DFT results

Crystal; Space group; System; Functional; Remark; Calculated band gap [eV]; expt.
LaN2OTa; Fmmm; -; r2SCANh; -; 1.63; LaN2OTa (perovskite): optical gap 2.0 eV (powder, 298 K, diffuse reflectance onset)
NiAs-type FeSb; -; -; r²SCAN; -; 0.00; -
Zn2SnGeSb4; I-4; -; HSE06; -; 0.47; -
Mg2CdS3 (magnesium cadmium sulfide); Cmc21; -; HSE06; -; 3.75; -
Mn-Ni-Ga compound Mn3Ni9Ga4; P4/mmm; -; r²SCAN; -; 0.00; -
FK5La4O16Si4; I-4; -; r²SCAN; -; 5.56; -
CuS3Sb; Pnma; -; r2SCAN+rVV10; -; 0.00; -
Bi7Ca12Ge12O48Sc; R-3; -; r2SCANh; -; 4.04; -
Y2ZnS4 (yttrium zinc sulfide); Pnma; -; DD-RSH-CAM with spin-orbit coupling; -; 3.92; -
zinc-blende InP; F-43m; start: r²SCAN; GW (G0W0@r2SCAN); -; 1.45; band gap 1.34 eV (298 K)
L11 CuNi; -; -; r2SCAN+rVV10; -; 0.00; -
Hf-Ir compound Hf5Ir3; P6122; -; r²SCAN; -; 0.00; -
SrLa2WO7 (strontium lanthanum tungsten oxide); P21/c; -; HSE06; -; 4.51; -
AgSe2 (silver selenide); Pa-3; -; HSE06; -; 0.00; -
Mg2HgTe3; Cc; -; DD-RSH-CAM with spin-orbit coupling; -; 2.27; -
I16LaO80Pr15; C2; -; HSE06; 4f levels left out; 3.13; -
BiF40Sb7; P-1; -; HSE06; -; 4.48; -
CoNb2O6 (cobalt niobium oxide); P42/mnm; -; HSE06; -; 3.05; -
chalcopyrite ZnSiAs2; I-42d; -; HSE06; -; 1.77; band gap 1.74 eV (experimental pseudodirect gap quoted from Landolt-Börnstein)
ZnGaAlO4 (zinc gallium aluminum oxide); Imma; -; evGW0; -; 6.31; -
columbite-type NiO6V2; -; -; r2SCAN+U+rVV10; -; 2.10; -
Ba2TbNbO6 (barium terbium niobium oxide); I4/m; -; HSE06; 4f levels left out; 4.60; -
La3MnGaSe7 (lanthanum manganese gallium selenide); P63; -; HSE06; -; 2.63; -
YRh3B2 (yttrium rhodium boride); P6/mmm; -; r2SCAN+rVV10; -; 0.00; -
Bi8CrIn4Nb3O28; P1; -; HSE06; -; 2.12; -
N31NiSi16; R3; -; PBE0; -; 3.13; -
W3Re; Fm-3m; -; PBEsol; -; 0.00; W3Re (A15, Pm-3n): band gap 0 eV (a metal, no gap)
AsBi16O48Sc15; R3; -; r2SCANh; -; 3.21; -
HgZn2Te3 (mercury zinc telluride); Cc; start: HSE06; G0W0@HSE06 with spin-orbit coupling; -; 1.52; -
Rb2Cd3SnP4 (rubidium cadmium tin phosphide); P-3m1; -; HSE06+D3; -; 0.98; -
SbAs3Se6; P-1; -; an optimally tuned hybrid with spin-orbit coupling; -; 1.94; -
SmNbO4; C2/c; -; HSE06; 4f levels left out; 5.30; band gap 4.95 eV (monoclinic fergusonite, powder, UV-vis diffuse reflectance)